BiNaS₂ (R3̄m, No. 166), same cell size and shape as NaBiSe₂; PBEsol (remark: without LO-TO splitting); highest optical phonon frequency at Γ 227 cm-1
ZrBaAs₂O₈ (P3̄, No. 147); SevenNet-0 (machine-learned potential) (remark: without LO-TO splitting); highest optical phonon frequency at Γ 910 cm-1
Ga₃InSb₄ (P4̄3m, No. 215); PET-OMat-S+D3(BJ) (machine-learned potential) (remark: without LO-TO splitting); highest optical phonon frequency at Γ 211 cm-1
Ba₃B₂Ti₃O₁₂ (P6̄2m, No. 189), +1.6% (0001) biaxial strain; PBEsol (remark: without LO-TO splitting); highest optical phonon frequency at Γ 1285 cm-1
RbCsO6 (Cmmm); r2SCAN (remark: without LO-TO splitting); highest optical phonon frequency at Γ 1361 cm-1
IrMo₃ (Pm3̄n, No. 223), under uniaxial strain of +2% in the [111] direction, other dimensions fixed; HSE12 (remark: without LO-TO splitting); highest optical phonon frequency at Γ 223 cm-1
SnCd₂SiAs₄ (I4̄2m, No. 121); LDA (remark: without LO-TO splitting); highest optical phonon frequency at Γ 390 cm-1
Cu₅Ag (P4/mmm, No. 123), -0.75% uniaxial strain parallel to [110]; EAM (force field) (remark: without LO-TO splitting); highest optical phonon frequency at Γ 254 cm-1
Cu₂ScLa (P4/mmm, No. 123), same cell size and shape as LaScZn₂; PET-OMat-S (machine-learned potential) (remark: without LO-TO splitting); highest optical phonon frequency at Γ 161 cm-1
Ga2Al5As5Sb2 (R3m); r2SCAN (remark: without LO-TO splitting); highest optical phonon frequency at Γ 380 cm-1
AuAlO2 (Pna21); HSE06 (remark: without LO-TO splitting); highest optical phonon frequency at Γ 889 cm-1
Hf2S3Se (Pm), -2.25% biaxial strain in the (100) plane; HSE06+D3 (remark: without LO-TO splitting); highest optical phonon frequency at Γ 339 cm-1
Co₄AuSc (F4̄3m, No. 216); SevenNet-l3i5 (machine-learned potential) (remark: without LO-TO splitting); highest optical phonon frequency at Γ 289 cm-1
Ag₃PO₄ (P3̄m1, No. 164); PET-OMAD-S (machine-learned potential) (remark: without LO-TO splitting); highest optical phonon frequency at Γ 967 cm-1
Zn₄CdMg₃S₈ (P3m1, No. 156); PBEsol (remark: without LO-TO splitting); highest optical phonon frequency at Γ 413 cm-1
Au₂Pd₃Ti (Cmmm, No. 65); SevenNet-l3i5 (machine-learned potential) (remark: without LO-TO splitting); highest optical phonon frequency at Γ 182 cm-1
ScNa₂O₆Br (R3̄, No. 148); rVV10 (remark: without LO-TO splitting); highest optical phonon frequency at Γ 651 cm-1
AlIrRuHf (F4̄3m, No. 216), +1% uniaxial strain parallel to [111]; vdW-DF2 (remark: without LO-TO splitting); highest optical phonon frequency at Γ 243 cm-1
RbCsBr₂F₂ (I4mm, No. 107); HSE06 (remark: without LO-TO splitting); highest optical phonon frequency at Γ 288 cm-1
C₄F₁₂P₂ (P1̄, No. 2), external pressure of 0.5 GPa; PET-MAD-S 1.6+D3(BJ) (machine-learned potential) (remark: without LO-TO splitting); highest optical phonon frequency at Γ 1173 cm-1
stannite Cu2ZnSiTe4 (I-42m), -1.2% biaxial strain in the (100) plane; PET-OMat-S+D3(BJ) (machine-learned potential) (remark: without LO-TO splitting); highest optical phonon frequency at Γ 359 cm-1
CsCl-type RuSi, -3.6% uniaxial strain parallel to [111]; r2SCAN (remark: without LO-TO splitting); highest optical phonon frequency at Γ 332 cm-1
Al₂S₃ (R3̄, No. 148); r2SCAN (remark: without LO-TO splitting); highest optical phonon frequency at Γ 456 cm-1
Al₃PtRhRu (Amm2, No. 38), +3% (001) biaxial strain; PET-OMAD-S (machine-learned potential) (remark: without LO-TO splitting); highest optical phonon frequency at Γ 350 cm-1
AlCuPt₂ (I4/mmm, No. 139); GAM (remark: without LO-TO splitting); highest optical phonon frequency at Γ 309 cm-1
B4PAsSb2 (Pmm2), at 6 GPa; PBEsol (remark: doubtful: the smearing may have much effect on the result; without LO-TO splitting); highest optical phonon frequency at Γ 725 cm-1
GeCu₂O₄ (Fddd, No. 70), +2% biaxial strain in (110), no Poisson relaxation; HSE06 (remark: without LO-TO splitting); highest optical phonon frequency at Γ 792 cm-1
TiCoAl2 (P4/mmm); EAM (force field) (remark: without LO-TO splitting); highest optical phonon frequency at Γ 318 cm-1
In2B2N2SbAs (Cm); r2SCAN (remark: without LO-TO splitting); highest optical phonon frequency at Γ 868 cm-1
GeSiS₂Se₂ (C2, No. 5); PBEsol (remark: without LO-TO splitting); highest optical phonon frequency at Γ 513 cm-1
zinc-blende BeSe, +3% (001) biaxial strain; PBEsol (remark: without LO-TO splitting); highest optical phonon frequency at Γ 486 cm-1 [experimental value: BeSe (F-43m): highest zone-centre phonon = 501 cm⁻¹ (film, Raman scattering)]
Y₃MgN (Pm3̄m, No. 221), -1.5% (001) biaxial strain; PET-OMAD-S (machine-learned potential) (remark: without LO-TO splitting); highest optical phonon frequency at Γ 387 cm-1